DFT results

NbO in Pm-3m, -1% uniaxial strain along [111] | r2SCAN meta-GGA | ρλ along the c-axis 10.91 10⁻¹⁶ Ω m² | E_strained − E_unstrained 1.237 meV atom⁻¹ | stress along the uniaxial loading direction (positive for tension) -3.175 GPa
Sn₄SSe₂Te in C2/m | r2SCAN meta-GGA | E_form -0.35 eV atom⁻¹
Ba₂CaZn in Cmm2 | r2SCAN+SOC | V/N 43.0 Å³/atom
Ta₂WZrSe₈ in P3m1 | DFT-LDA | average DOS within approximately ±0.4 eV of the Fermi level 0.468 states/eV per atom
SrCa₄O₅ in C2/m, +1.6% (001) biaxial strain, out-of-plane dimension fixed | r2SCAN meta-GGA | avg. in-plane stress (+ = tension) 3.976 GPa
In2LuAlSe6 in R3 | DFT (PBEsol) (remark: doubtful) | static dielectric constant ε0 22.7
Mg2CdZnTe4 in P-4m2, at 1.5 GPa | rSCAN | V/N 31.7 Å³/atom
Cr₂Pt₄NiPd in I4/mmm | DFT (PBEsol) | bulk modulus B 241 GPa
LaTiPt₂Ga in I-4m2 | PET-MAD-S 1.6 (machine-learned potential) | E_form -1.08 eV atom⁻¹
NaLi2YAs2 in P-3m1 | HSE06 hybrid DFT | V/N 19.0 Å³/atom
RbLiZnF6 in P312, -1.5% uniaxial strain along [0001] | DFT-LDA | V/N 13.7 Å³/atom
RbNaZnSe₂ in I-4m2 | PET-OMat-S (machine-learned potential) | Voigt–Reuss–Hill shear modulus 9.31 GPa | Young's modulus (Voigt–Reuss–Hill average) 24.29 GPa | elastic tensor component C11 45.75 GPa | elastic tensor component C12 15.17 GPa | elastic tensor component C13 10.21 GPa | elastic tensor component C33 29.37 GPa
MgF2 in Fd-3m | HISS | computed direct band gap 9.644 eV [observed: MgF2 (P42/mnm): optical gap 11.8 eV (single crystal)]
HfW₄Se₁₀ in P-3m1 | N12 | average DOS within approximately ±0.4 eV of the Fermi level 0.461 states/eV per atom
MoB in I4₁/amd, under biaxial strain of +1.6% in the (100) plane | r2SCAN+rVV10+SOC | average DOS within approximately ±0.2 eV of the Fermi level 0.329 states/eV per atom | E_strained − E_unstrained 10.37 meV atom⁻¹ | avg. in-plane stress (+ = tension) 9.864 GPa
SrCaPBr in R3m, in the unit cell of SrCaAsBr | DFT (PBEsol) | computed band gap 1.57 eV
AuInPd₂ in P4mm | r2SCAN meta-GGA (remark: doubtful) | mean carrier speed at the Fermi energy 7.817 10⁵ m/s
In3AlSbAs3 in Amm2 | r2SCAN meta-GGA | V/N 28.6 Å³/atom
KAg₂PS₄ in I-42m | DFT (PBEsol) | E_form -0.50 eV atom⁻¹
Rh3Al in P63/mmc | PET-MAD-S 1.6 (machine-learned potential) | E_form -0.49 eV atom⁻¹
InAlP2 in P-4m2, at 1 GPa | SevenNet-0 (machine-learned potential) | V/N 23.0 Å³/atom
L21 TiCu₂Al, [110] axis strained uniaxially by -3% | HISS | V/N 13.3 Å³/atom [observed: unstrained TiCu2Al (Fm-3m): volume 13.66 Å³/atom (diffraction)]
Co₂Pt₈ZnCd in I4/mmm, 10 GPa | MACE-MPA-0 (machine-learned potential) | V/N 14.4 Å³/atom
Cd4Bi in P-3m1, on the lattice of In4Bi | HSE06 hybrid DFT | computed band gap 0.00 eV